Calculated properties

Calculations on CsS<sub>3</sub>Si (P-1) (-1.5% uniaxial strain along [100]) with DFT (r2SCAN) yield a softest optical mode frequency at q = 0 (negative if unstable) of 52.71 cm⁻¹, a one-third of the trace of the high-frequency dielectric tensor of 4.241 and a zero-frequency electronic refractive index (directional average) of 2.059.
With DFT (r2SCAN), we obtain for Mg<sub>3</sub>PbSe<sub>4</sub> (I-42m) a volume per atom of 29.2 A^3/atom.
With DFT (PBEsol), we obtain for BeCu<sub>2</sub> (I4/mmm) a ρ<sub>0λ</sub> within the basal plane of 6.536 10⁻¹⁶ Ω m², a ρ<sub>0</sub> × λ (∥ c) of 8.812 10⁻¹⁶ Ω m², a VRH Poisson's ratio of 0.307, an isotropic aggregate V<sub>P</sub> of 5.848 km s⁻¹, a polycrystalline transverse sound velocity of 3.084 km s⁻¹ and a θ<sub>D</sub> from elastic constants of 475.5 K.
Calculations on LiS (P-1) with hybrid DFT (HSE06) yield a calculated bandgap energy of 2.87 eV.
Calculations on Au<sub>3</sub>SSe<sub>3</sub>Ta (R3m) with HLE16 yield a directionally averaged hole effective mass (harmonic mean) of 0.723 m₀.
With hybrid DFT (HSE06), we obtain for ScPdAg (I4mm) a volume per atom of 17.9 A^3/atom.
Calculations on Pt<sub>2</sub>RhZn (I-4m2) with DFT (r2SCAN) yield a volume per atom of 14.4 A^3/atom.
Calculations on IrSbP (P21/c) with DFT (r2SCAN) yield a calculated bandgap energy of 1.09 eV.
Calculations on BaSrCaRuO6 (I-4) with DFT (PBEsol) yield a volume per atom of 13.8 A^3/atom.
Calculations on AgPd (Fd-3m) with hybrid DFT (HSE06) (remark: doubtful: it includes the strain energy of another functional's geometry) yield a ΔE<sub>f</sub> of -0.12 eV atom⁻¹.
With hybrid DFT (HSE06), we obtain for Ge<sub>2</sub>MoSi<sub>2</sub>W (C2/m) a ΔE<sub>f</sub> of -0.23 eV atom⁻¹.
Experimentally, In2S3 (R-3c) has a volume of 21.83 Å³/atom (diffraction). Calculations on In<sub>2</sub>S<sub>3</sub> (I4<sub>1</sub>md) with SCAN+rVV10 yield a volume per atom of 29.7 A^3/atom.
With PBEsol+DMFT, we obtain for Co<sub>4</sub>Ni (Immm) (+1.2% biaxial strain in the (100) plane) a calculated bandgap energy of 0.00 eV.
With DFT (PBEsol), we obtain for Na<sub>2</sub>O<sub>6</sub>SeSi (R3) (+0.75% biaxial strain in the (11-20) plane) a volume per atom of 10.8 A^3/atom.
With DFT (PBEsol), we obtain for AlRu<sub>3</sub>Ti<sub>2</sub> (Cmmm) a calculated bandgap energy of 0.00 eV.
Calculations on half-Heusler IrSbTi (F-43m) (+1.2% uniaxial strain along [110]) with DFT (r2SCAN) yield a density of 10.34 g cm⁻³, a mean nearest-neighbor separation of 2.652 Å, a minimum first-shell distance around Ti of 2.649 Å, a longest Ti–X distance (X = first-shell neighbor) of 2.677 Å and a mean strain normal to the load axis of -0.366 %.
With PBEsol+SOC, we obtain for Cu<sub>2</sub>LaSi (R-3m) (on the lattice of LaNi2Si) an electronic DOS in a window of about ±0.2 eV centered on the Fermi energy of 0.586 states/eV per atom.
With DFT (PBEsol), we obtain for Ni<sub>2</sub>Si<sub>2</sub>Zr (I4/mmm) (remark: without LO-TO splitting) a highest optical phonon frequency at Γ of 501 cm⁻¹.
With HSE06+D3(BJ), we obtain for I<sub>6</sub>NbO<sub>2</sub>Ta (Cm) a volume per atom of 29.4 A^3/atom.
With hybrid DFT (HSE06), we obtain for GaOPS<sub>3</sub> (P1) (remark: doubtful) a directionally averaged hole effective mass (harmonic mean) of 1.516 m₀.
With DFT (PBEsol), we obtain for Ba<sub>3</sub>P<sub>2</sub>Se<sub>8</sub> (R-3m) a calculated bandgap energy of 0.25 eV.
Calculations on BaPt<sub>2</sub>ScZn (I-4m2) with BEEF-vdW yield a ΔE<sub>f</sub> of -0.85 eV atom⁻¹.
Calculations on Hg<sub>3</sub>Se<sub>2</sub>Te<sub>2</sub>Zn (Cmm2) with DFT (PBEsol) yield a volume per atom of 29.8 A^3/atom.
Calculations on AgInSiS4 (I-4) with PET-OMat-S (machine-learned potential) yield a volume per atom of 23.4 A^3/atom.
With hybrid DFT (HSE06), we obtain for Ag2CdGeSe2Te2 (Fmm2) a calculated bandgap energy of 0.47 eV.
With DFT (PBEsol), we obtain for Ru<sub>2</sub>SbTi (P4/mmm) a ρ<sub>0λ</sub> averaged over transport directions of 15.15 10⁻¹⁶ Ω m², a ρ<sub>0λ</sub> within the basal plane of 22.14 10⁻¹⁶ Ω m², a ρ<sub>0</sub> × λ (∥ c) of 9.284 10⁻¹⁶ Ω m², a VRH Poisson's ratio of 0.326, an isotropic aggregate V<sub>P</sub> of 5.762 km s⁻¹ and a polycrystalline transverse sound velocity of 2.929 km s⁻¹.
In the lab, NbPt2 (Immm) shows a volume of 15.60 Å³/atom (diffraction). With HISS, we obtain for NbPt<sub>2</sub> (Immm) a volume per atom of 15.5 A^3/atom.
Calculations on Ge<sub>4</sub>Ni<sub>2</sub>Pt (R-3m) with DFT (r2SCAN) yield an electronic DOS in a window of about ±0.2 eV centered on the Fermi energy of 0.319 states/eV per atom.
With r2SCAN+SOC, we obtain for TaNb3C2P2 (P3m1) an electronic DOS in a window of about ±0.2 eV centered on the Fermi energy of 0.321 states/eV per atom.
With DFT (r2SCAN), we obtain for BiCsS<sub>2</sub> (R-3m) a softest optical mode frequency at q = 0 (negative if unstable) of 36.94 cm⁻¹.
Experiment gives GeO2 (rutile, P42/mnm) a band gap of 4.68 eV (10 K, optical absorption). Calculations on α-cristobalite GeO2 (P41212) with rev-vdW-DF2 yield a calculated bandgap energy of 3.09 eV.
Calculations on Al<sub>6</sub>CaPd (P4/mmm) (-2.4% biaxial strain in the (001) plane, other dimensions held) with HISS yield an electronic DOS in a window of about ±0.2 eV centered on the Fermi energy of 0.238 states/eV per atom, a total energy per atom referenced to zero strain of 13.52 meV atom⁻¹ and an avg. in-plane stress (+ = tension) of -4.736 GPa.